PBEsol predicts that Eu2Co4AsP3 (Amm2) has a spin polarisation near the Fermi level of 59.30 %, a shear modulus (Hill average) of 76.59 GPa, a Young's modulus (Hill average) of 186.0 GPa, a largest spin moment on one atom of 6.622 μB, a Poisson's ratio (Hill average) of 0.214 and a longitudinal speed of sound in a polycrystal of 5.102 km/s. r²SCAN predicts that Y2Rh4GaB3C2 (Amm2, orthorhombic) has a density of states within about 0.4 eV of the Fermi level of 0.357 states/eV per atom and a highest zone-centre vibration of the computed cell of 1218 cm⁻¹. PBE0+SOC predicts that LuScS2F2 (Imma, orthorhombic) has a calculated band gap of 2.50 eV. r²SCAN predicts that CaCO3 (Imm2, orthorhombic) has a volume of 11.9 Å³ per atom. As measured, CaCO3 (R-3c) has a volume of 12.22 Å³/atom (diffraction). PBEsol predicts that Sc4GaB3O12 (P-1, triclinic) has an energy of formation of -2.65 eV per atom. PBEsol+D3(BJ) gives orthorhombic Sb2S3 a calculated smallest direct gap of 1.209 eV. In the lab, Sb2S3 (Pnma) shows a smallest direct gap of 1.72 eV (single crystal, direct, optical absorption). HSE06 gives YGaAl2 (P4/mmm, tetragonal) a calculated band gap of 0.00 eV. PBEsol+SOC gives VCrTi2Ta2C6 (C2, monoclinic) a density of states within about 0.4 eV of the Fermi level of 0.452 states/eV per atom, a largest spin moment on one atom of 1.492 μB and a largest orbital moment on one atom, in size of 0.005 μB. rVV10 predicts that GeF4 (I-43m, cubic) (at 3 GPa) has a volume of 13.4 Å³ per atom. Experimentally, GeF4 (I-43m) at ambient pressure has a volume of 16.50 Å³/atom (diffraction). HSE03 gives RhCo4 (I4/m, tetragonal) a calculated band gap of 0.00 eV. PBEsol gives Nb8AsP7 (Cmm2, orthorhombic) (at 6 GPa) a calculated band gap of 0.00 eV. PBEsol gives Cs2TaOBrCl4 (I4mm, tetragonal) a mean electron mass of 1.64 electron masses. PBEsol predicts that V5Ru (Cmmm, orthorhombic) has a resistivity at 300 K of 13.1 μΩ cm. r²SCAN predicts that Cs2SrZn2Se3S (Cm) has a highest zone-centre vibration of the computed cell of 250.9 cm⁻¹ and an energy of mixing from Cs2SrZn2Se4 and Cs2SrZn2S4 in the C2/m structure of 8.821 meV/atom. PET-MAD-S 1.6 (machine-learned potential) gives TlGeP (P3m1, trigonal) (remark: without LO-TO splitting) a top optical phonon of 357 cm⁻¹. r²SCAN gives zinc-blende MgSe an energy relative to the NiAs type structure of -20.73 meV/atom. BEEF-vdW gives Pd2AgZn (Fm-3m) (at 8 GPa) a lowest optical phonon at the zone centre (negative if imaginary) of 148.7 cm⁻¹. r2SCAN+rVV10 gives Cr2Pt4NiPd (I4/mmm, tetragonal) a volume of 14.1 Å³ per atom. LDA gives AuAlS2 (I-42d, tetragonal) a hole mass (harmonic mean over directions) of 0.496 m_e. PET-OMAD-S (machine-learned potential) predicts that Al4NP2As (Pmm2, orthorhombic) has a volume of 17.9 Å³ per atom. optB88-vdW predicts that AgRhSnS4 (Imma, orthorhombic) (remark: doubtful: it includes the strain energy of another functional's geometry) has an energy of formation of -0.56 eV per atom. HSE06 predicts that Zr4W (I4/m, tetragonal) (on the lattice of Ti4W) has a density of states within about 0.2 eV of the Fermi level of 0.831 states/eV per atom. SevenNet-0+D3(BJ) (machine-learned potential) gives K2TiF4Cl2 (C2/m, monoclinic) an elastic Debye temperature of 241.0 K. SevenNet-l3i5+D3(BJ) (machine-learned potential) predicts that LaInCu2O4 (P-3m1) has a bulk modulus of 109 GPa.